Hf3Co4Al (space group R-3m, no. 166) / HSE06 / elastic stiffness c13 54.47 GPa / elastic stiffness c33 255.0 GPa / elastic stiffness c44 85.54 GPa / maximum local spin moment 1.521 μ_B / Voigt-Reuss-Hill Poisson ratio ν_VRH 0.195 / isotropic aggregate V_P 4.820 km/s
SrAuAl2Ge (space group I4mm), at 1 GPa / HSE06 / theoretical electronic band gap 0.00 eV
SnIBr2 (space group C2/m, no. 12), (001)-plane biaxial strain: -2% / MACE-MPA-0+D3(BJ) (machine-learned potential) / strain energy 2.285 meV atom⁻¹ / avg. in-plane stress (+ = tension) -0.463 GPa
YLuPt2In4 (space group Amm2, no. 38) / MACE-MPA-0 (machine-learned potential) (remark: without LO-TO splitting) / highest Γ-point phonon frequency 154 cm⁻¹
Cs3TaS4 (space group I-42m) / HSE06 / mass density 3.219 g/cm^3 / mean NN distance 2.720 Å / unit-cell parameter a 7.340 Å / cell length c 13.55 Å / d_avg (S site to first-shell neighbours) 2.275 Å
C18H10Cl2As2 (space group P21/c, no. 14) / HSE06+D3 / d_avg (As site to first-shell neighbours) 1.528 Å
ordered Mg0.5Zn0.5O (space group P3m1, no. 156) / PBEsol / effective mass of electrons 0.24 m₀
ordered Sr0.5Ca0.5Te2 (space group P4/nbm, no. 125) / PBEsol / theoretical electronic band gap 0.00 eV
KCoO2 (space group P63/mmc, no. 194) / mBEEF / hole eff. mass (directional harmonic avg.) 3.807 m₀
Ni2ZrSnO6 (space group R3, no. 146), ferromagnetic / PBEsol / atomic volume 11.0 Å³/atom
C8H32N4O16P4 (space group I-4, no. 82), 1 GPa / optB86b-vdW / effective mass of electrons 1.11 m₀
CuMnO2 (space group P-1), +0.5% uniaxial strain along [100] / PBEsol+U / maximum local spin moment 3.809 μ_B [observed: unstrained CuMnO2 (triclinic, magnetically ordered, P-1): ordered moment = 3.05 μB (powder, for Mn, earlier neutron diffraction)]
Ca3Ag2In (space group P4/mmm, no. 123) / HISS (remark: without LO-TO splitting) / highest Γ-point phonon frequency 175 cm⁻¹
NaAlS2 (space group R-3m) / HSE06 / mass density 2.222 g/cm^3 / mean NN distance 2.464 Å / unit-cell parameter a 3.583 Å / cell length c 23.01 Å / mean distance between the sodium site and the 2 closest atoms 2.553 Å
Na2OsRuF12 (space group C2, no. 5) / mBEEF (remark: doubtful: it includes the strain energy of another functional's geometry) / formation enthalpy -2.26 eV atom⁻¹
Ga4BP5 (space group R3m, no. 160), 3 GPa / RS-DDH / theoretical electronic band gap 1.37 eV
P4N6O (space group Pnnm, no. 58) / HSE06 (remark: doubtful) / hole eff. mass (directional harmonic avg.) 2.174 m₀
Fe2NiSn3 (space group Cmmm) / PET-OMat-S (machine-learned potential) / G_H 46.67 GPa / Hill Young's modulus E_H 120.8 GPa / Voigt-Reuss-Hill Poisson ratio ν_VRH 0.294 / isotropic aggregate V_P 4.413 km/s / S-wave velocity of the polycrystalline material 2.384 km/s / Debye temperature Θ_D from the average sound velocity 303.7 K
tetragonal strontium stannate (space group I4/mcm, no. 140), 3 GPa / PBEsol / theoretical electronic band gap 2.03 eV [observed: SrSnO3 (Pnma): optical gap = 3.88 eV (298 K, direct allowed, undoped sample, UV-visible absorption)]
wurtzite beryllium oxide, +1.8% shear, axes [11-20] and [1-100] / WC / strain energy 1.065 meV atom⁻¹ / shearing stress (τ) 2.704 GPa
Mg6SnSSe6 (space group R3m, no. 160) / PBEsol / compression modulus 65 GPa
orthorhombic-I zirconium dioxide, (001)-plane biaxial strain: +0.8% / r²SCAN / effective mass of electrons 1.39 m₀
YScTi2V2Ir4 (space group C222, no. 21), (001)-plane biaxial strain: -3% / PBEsol / atomic volume 17.4 Å³/atom
In2AlP2As (space group Cm, no. 8) / MACE-MPA-0 (machine-learned potential) (remark: without LO-TO splitting) / highest Γ-point phonon frequency 409 cm⁻¹
SnMn2F6 (space group P-31m) / HLE17 / theoretical electronic band gap 4.17 eV
α-GeSe (space group Pnma), -0.75% uniaxial strain along [010] / LDA / theoretical electronic band gap 0.70 eV [observed: unstrained GeSe (orthorhombic, Pnma): band gap = 1.1 eV (indirect)]
V2MoO8 (space group C2, no. 5) / r2SCAN+rVV10 (remark: doubtful: it includes the strain energy of another functional's geometry) / formation enthalpy -2.34 eV atom⁻¹
MgP4O8 (space group P-1) / r²SCAN / atomic volume 13.1 Å³/atom
Ba3Cu6SiGe2 (space group C2/m), C2/m order with 67% unlike pairs / PET-OMAD-S (machine-learned potential) / atomic volume 21.2 Å³/atom
BaPdAgGa (space group R3m, no. 160) / WC / theoretical electronic band gap 0.00 eV
Ba2SiO4 (barium orthosilicate) (space group P21/m, no. 11), (100)-plane biaxial strain: -3.6% / r2SCAN50 / theoretical electronic band gap 9.37 eV
Mo3Te2S2 (space group C2/m, no. 12) / LDA / theoretical electronic band gap 0.00 eV